Calculated properties

Task: estimate the r2SCAN+rVV10 result for NbMoS4 in P-3m1 (-1.6% biaxial strain in the (0001) plane) (remark: doubtful: the average over energy may be far from the value at the Fermi level itself, and can even change the other way).
Answer: near-Fermi-level density of states (DOS, window half-width ≈ 0.4 eV) 0.334 states/eV per atom

Q: What does PET-OMat-S (machine-learned potential) give for ThCoSn<sub>4</sub> in Cmcm (remark: doubtful: it relaxed to a cell whose proportions differ from the given one's by over 8%)?
A: The polycrystalline shear modulus in the Voigt-Reuss-Hill approximation is 26.51 GPa, the Young's modulus (Voigt–Reuss–Hill average) is 71.59 GPa, the ν (Hill average) is 0.350, the longitudinal sound speed in the polycrystalline material is 3.574 km/s, the isotropic aggregate V<sub>S</sub> is 1.716 km/s and the elastic-constant Debye temperature T<sub>D</sub> is 200.4 K.

Task: estimate the PBE result for PbSn in R-3m (under biaxial strain of +3% in the (10-10) plane).
Answer: a-axis lattice constant 3.402 Å, c lattice constant 17.82 Å, mass density 8.823 g/cc, mean NN distance 3.402 Å, shortest Sn–neighbor distance in the first coordination shell 3.402 Å and d<sub>max</sub> from Sn to its first coordination shell 3.657 Å

Task: estimate the LDA result for β-NaFeO2-type ZnGeN<sub>2</sub>.
Answer: atomic volume 11.1 A^3/atom
In the lab, ZnGeN2 (Pna21) shows a volume of 11.40 Å³/atom (diffraction).

Task: estimate the PET-OMat-S (machine-learned potential) result for ordered Sc<sub>0.75</sub>In<sub>0.25</sub>N in R-3m.
Answer: formation enthalpy -1.39 eV per atom

Task: estimate the LAK result for W<sub>2</sub>MoReSe<sub>8</sub> in P3m1 (remark: doubtful: it includes the strain energy of another functional's geometry).
Answer: formation enthalpy -0.39 eV per atom

Task: estimate the PBE result for NbHfSiGe in Pmmm (in the NbTiSiGe lattice).
Answer: mean NN distance 2.631 Å and ⟨d<sub>NN</sub>⟩ (Hf site, 12-fold coordination) 2.856 Å

Q: What does r²SCAN give for Ta<sub>3</sub>Si in P4<sub>2</sub>/n (+1.6% [001] uniaxial strain, lateral dimensions fixed)?
A: The mean NN distance is 2.588 Å, the shortest Ta–neighbor distance in the first coordination shell is 2.580 Å and the d<sub>max</sub> from Ta to its first coordination shell is 3.257 Å.

Q: What does LDA give for an isolated sheet of GeS (in the GeSe lattice)?
A: The electron affinity (EA) is 3.73 eV.

Task: estimate the PBE result for MgCuP in Pnma (+3.6% shear deformation between [001] and [010]).
Answer: mean NN distance 2.470 Å, shortest Cu–neighbor distance in the first coordination shell 2.406 Å and d<sub>max</sub> from Cu to its first coordination shell 2.485 Å

Q: What does SCAN give for Ta<sub>4</sub>MoC<sub>5</sub> in R-3m?
A: The computed bandgap is 0.00 eV.

Q: What does PET-MAD-S 1.6 (machine-learned potential) give for Zn2SeTe in P3m1 (-1.5% biaxial strain in the (11-20) plane)?
A: The lowest zone-center optical phonon frequency (negative if imaginary) is 48.42 cm^-1.